Pt2CoIn [P4/mmm]
functional: PBEsol
lowest optical phonon at the zone centre (negative if imaginary): 90.35 cm⁻¹

Ruddlesden-Popper Sr2TiO4 [I4/mmm, no. 139], biaxial ε_∥ = +0.5%, (110) plane
functional: r²SCAN
remark: without LO-TO splitting
highest zone-center phonon frequency: 554 cm⁻¹
measured: unstrained Sr2TiO4 (I4/mmm): highest zone-centre phonon = 578 cm⁻¹ (powder, Raman)

tetragonal MoSbBi [I4/mmm, no. 139]
functional: HISS
density of states within about 0.2 eV of the Fermi level: 0.377 states/eV per atom

orthorhombic WCuAl [Imma, no. 74]
functional: MACE-MPA-0 (machine-learned potential)
shear modulus (Hill average): 94.00 GPa
Young's modulus (Hill average): 246.3 GPa
Poisson's ratio (Hill average): 0.310
longitudinal speed of sound in a polycrystal: 5.525 km/s
transverse speed of sound in a polycrystal: 2.898 km/s
elastic Debye temperature: 404.6 K

rhombohedral CuGaW2O6 [R3, no. 146]
functional: r2SCAN+SOC
density of states within about 0.2 eV of the Fermi level: 0.512 states/eV per atom

InGa3SbAs3 [Pm]
functional: PBEsol
bulk modulus: 58 GPa

trigonal ZrTiMoN3 [P312, no. 149]
functional: PBEsol
density of states within about 0.4 eV of the Fermi level: 0.420 states/eV per atom
shear modulus (Hill average): 186.9 GPa
Young's modulus (Hill average): 463.6 GPa
elastic constant C11: 482.4 GPa
elastic constant C12: 170.4 GPa
elastic constant C13: 177.0 GPa

tetragonal BeMgCd2Te4 [P-42m, no. 111]
functional: PBEsol
longitudinal speed of sound in a polycrystal: 3.565 km/s
transverse speed of sound in a polycrystal: 1.805 km/s
elastic Debye temperature: 192.8 K

cubic Ba2RhVO6 [Fm-3m, no. 225]
functional: r²SCAN
density: 6.994 g/cm³
mean distance to the nearest neighbour: 2.100 Å
lattice constant a: 7.927 Å
mean distance from the V site to its 6 nearest neighbours: 1.904 Å

TiAl3 [I4/mmm], on the lattice of CrAl3
functional: MACE-MPA-0 (machine-learned potential)
highest zone-centre vibration of the computed cell: 409.8 cm⁻¹

tetragonal TaPd2Al [P4/mmm, no. 123], biaxial ε_∥ = +2%, (001) plane
functional: MS0
density of states within about 0.2 eV of the Fermi level: 0.602 states/eV per atom
mean Fermi velocity: 5.401 10⁵ m/s
energy relative to the unstrained cell: 6.732 meV/atom
mean in-plane stress, positive in tension: 3.491 GPa

Al5Ge3 [P1]
functional: r²SCAN
remark: doubtful: it relaxed to a cell whose proportions differ from the given one's by over 8%
elastic Debye temperature: 348.1 K

orthorhombic BaSrIr4Ge4 [Cmmm, no. 65]
functional: LDA+U
computed band gap: 0.00 eV

hexagonal Mo2GaC [P-6m2, no. 187]
functional: PET-OMAD-S (machine-learned potential)
remark: without LO-TO splitting
highest zone-center phonon frequency: 662 cm⁻¹

3R-MoS2 [R3m, no. 160], ε_[1-100] = +1%, uniaxial
functional: PET-MAD-S 1.6+D3(BJ) (machine-learned potential)
remark: without LO-TO splitting
highest zone-center phonon frequency: 437 cm⁻¹
measured: unstrained MoS2 (P63/mmc): highest zone-centre phonon = 470 cm⁻¹ (300 K, infrared reflectivity)

tetragonal CsLiZnTe2 [I-4m2, no. 119]
functional: PET-OMAD-S (machine-learned potential)
shear modulus (Hill average): 14.35 GPa
Young's modulus (Hill average): 35.15 GPa
elastic constant C11: 47.04 GPa
elastic constant C12: 7.42 GPa
elastic constant C13: 13.09 GPa
elastic constant C33: 31.78 GPa

Sn4Si3C [P3m1], +2.25% biaxial strain in the (0001) plane, other dimensions held
functional: GFN1-xTB (tight binding)
lowest optical phonon at the zone centre (negative if imaginary): -26.21 cm⁻¹

rhombohedral NbSi3C4 [R3m, no. 160]
functional: LDA
density of states within about 0.2 eV of the Fermi level: 0.400 states/eV per atom

cubic YInF6 [Fm-3m, no. 225]
functional: MS-B86bl
volume: 19.7 Å³ per atom

orthorhombic Zr6Cr3IrPt2 [Cmmm, no. 65]
functional: r²SCAN
volume: 17.8 Å³ per atom

rhombohedral Pb4HgS2Se3 [R3m, no. 160]
functional: PBEsol
remark: without LO-TO splitting
highest zone-center phonon frequency: 225 cm⁻¹

Ca2PbSnO6 [P21/c]
functional: optB86b-vdW
computed band gap: 1.70 eV

orthorhombic LaPdCu4 [Cmmm, no. 65]
functional: MACE-MPA-0 (machine-learned potential)
remark: without LO-TO splitting
highest zone-center phonon frequency: 231 cm⁻¹

orthorhombic MoWO6 [Cmm2, no. 35]
functional: r²SCAN
volume: 14.0 Å³ per atom